1. Sn$_3$Ge$_2$Si$_4$C$_3$ (#8): MACE-MPA-0 (machine-learned potential) (remark: doubtful: it relaxed to a cell whose proportions differ from the given one's by over 8%) V/N 18 Å^3/atom
2. scheelite-type CaZnF$_4$: GGA-PBE V/N 13 Å^3/atom [experimental value: volume = 13.00 Å³/atom (diffraction)]
3. HgMnO$_3$ (#221): GGA-PBE V/N 11 Å^3/atom
4. Ba$_3$SrZr$_4$O$_{12}$ (#6): SevenNet-l3i5 (machine-learned potential) V/N 15 Å^3/atom
5. face-centered cubic Pd: GGA-PBEsol V/N 15 Å^3/atom [experimental value: volume = 14.75 Å³/atom (diffraction)]
6. Ag10NiPdSn4 (Fmm2): LDA V/N 17 Å^3/atom
7. SnGeSi2O8 (Imm2): r²SCAN V/N 9 Å^3/atom
8. LiBiS2 (R-3m): optB88-vdW V/N 22 Å^3/atom
9. Rh$_2$SiGe (#26): GGA-PBEsol V/N 14 Å^3/atom
10. MgCd$_4$HgSe$_3$S$_3$ (#8): GGA-PBEsol V/N 26 Å^3/atom
11. YNiSb (#216): GGA-PBEsol V/N 21 Å^3/atom [experimental value: volume = 20.96 Å³/atom (diffraction)]
12. alpha-Ca: PET-OMAD-S (machine-learned potential) V/N 40 Å^3/atom [experimental value: volume = 43.93 Å³/atom (298 K, diffraction)]
13. Cd4Te3Se (P-43m): bond-order (force field) V/N 32 Å^3/atom
14. HfGe$_5$N$_4$O$_6$ (#8): MACE-MPA-0+D3(BJ) (machine-learned potential) V/N 11 Å^3/atom
15. ScAg$_2$ (#139): PET-OMat-S (machine-learned potential) V/N 19 Å^3/atom
16. Ni$_3$AgAl$_6$ (#164): GGA-PBEsol V/N 14 Å^3/atom